{"compound": "Sr2HfTiO6", "space_group": "I4/m", "method": "SevenNet-l3i5 (machine-learned potential)", "volume [Å³ per atom]": 13.1}
{"compound": "Hf3GeO8", "space_group": "No. 25", "system": "6 GPa", "method": "DFT-PBEsol", "volume [Å³ per atom]": 10.4}
{"compound": "Pb2HfTiO6", "space_group": "No. 123", "method": "DFT (r2SCAN)", "volume [Å³ per atom]": 13.1}
{"compound": "B3 aluminum monophosphide", "system": "(001) biaxial strain, ε = +0.8%", "method": "PBE+D3(BJ)", "volume [Å³ per atom]": 20.4}
{"compound": "NiCuSe2S2", "space_group": "No. 10", "method": "DFT-PBE", "volume [Å³ per atom]": 18.2}
{"compound": "4H-carborundum", "space_group": "No. 186", "system": "(11-20) biaxial strain, ε = -0.8%", "method": "DFT-PBEsol", "volume [Å³ per atom]": 10.3, "experiment": "unstrained SiC (R3m): volume = 10.35 Å³/atom (diffraction)"}
{"compound": "Sr2InNbO6", "space_group": "No. 123", "method": "SevenNet-0 (machine-learned potential)", "volume [Å³ per atom]": 14.3, "experiment": "Sr2InNbO6 (P21/c): volume = 13.36 Å³/atom (diffraction)"}
{"compound": "LiSbSe2", "space_group": "I41/amd", "system": "+0.75% biaxial strain in the (100) plane", "method": "DFT-PBE", "volume [Å³ per atom]": 24.4}
{"compound": "BaLa2TiO6", "space_group": "No. 155", "system": "8 GPa", "method": "PET-MAD-S 1.6+D3(BJ) (machine-learned potential)", "volume [Å³ per atom]": 15.9}
{"compound": "Zr3STe5", "space_group": "No. 156", "system": "(0001) biaxial strain, ε = -3%", "method": "PBE+D3(BJ)", "volume [Å³ per atom]": 26.2}
{"compound": "Pb2Cd3S4Se", "space_group": "No. 44", "system": "(001) biaxial strain, ε = -0.75%", "method": "PET-MAD-S 1.6+D3(BJ) (machine-learned potential)", "volume [Å³ per atom]": 29.2}
{"compound": "AgV2Sb3", "space_group": "No. 115", "method": "DFT-PBEsol", "volume [Å³ per atom]": 19.1}
{"compound": "BiP3Se2Te4", "space_group": "No. 44", "system": "6 GPa", "method": "DFT (r2SCAN)", "volume [Å³ per atom]": 23.3}
{"compound": "CSi3", "space_group": "No. 160", "method": "MACE-MPA-0 (machine-learned potential)", "volume [Å³ per atom]": 14.7}
{"compound": "SbIn3O6", "space_group": "No. 146", "method": "SevenNet-l3i5+D3(BJ) (machine-learned potential)", "volume [Å³ per atom]": 13.5}
{"compound": "Fe3CoPd2", "space_group": "No. 156", "method": "PET-OMat-S (machine-learned potential)", "volume [Å³ per atom]": 13.0}
{"compound": "ZrCoCuAs", "space_group": "No. 141", "method": "DFT-PBE", "volume [Å³ per atom]": 14.9}
{"compound": "rhombohedral moly disulfide", "system": "0.5 GPa", "method": "GFN1-xTB (tight binding)", "remark": "doubtful: it relaxed to a cell whose proportions differ from the given one's by over 8%", "volume [Å³ per atom]": 17.6, "experiment": "MoS2 (R3m) at ambient pressure: volume = 17.61 Å³/atom (diffraction)"}
{"compound": "In2Ga5As7", "space_group": "P1", "system": "+1.2% biaxial strain in the (100) plane", "method": "DFT-PBE", "remark": "doubtful: it relaxed to a cell whose proportions differ from the given one's by over 8%", "volume [Å³ per atom]": 25.8}
{"compound": "HfTa2Ge6", "space_group": "No. 21", "system": "(100) biaxial strain, ε = -1%", "method": "DFT-PBEsol", "volume [Å³ per atom]": 16.0}
{"compound": "RbLaSn2O6", "space_group": "No. 123", "system": "(100) biaxial strain, ε = -0.75%", "method": "MACE-MPA-0 (machine-learned potential)", "volume [Å³ per atom]": 13.8}
{"compound": "Janus SnSSe", "space_group": "No. 156", "method": "MACE-MPA-0+D3(BJ) (machine-learned potential)", "volume [Å³ per atom]": 24.0}
{"compound": "MgZnFe4O8", "space_group": "No. 160", "method": "PBE+U", "volume [Å³ per atom]": 11.0}
{"compound": "SrPbRu2O6", "space_group": "No. 121", "system": "(100) biaxial strain, ε = +1.6%", "method": "MACE-MPA-0 (machine-learned potential)", "volume [Å³ per atom]": 12.9}